{"compound": "NiV2Se4", "space_group": "C2/m", "method": "PBEsol", "mean atomic volume [Å³ per atom]": 16.4, "observed": "volume 17.41 Å³/atom (diffraction)"}
{"compound": "(10-10) Hf3IrAu2Al3 surface", "space_group": "P-62m", "system": "d_slab = 17.3 Å", "method": "r²SCAN", "surface formation energy [J/m²]": 2.01}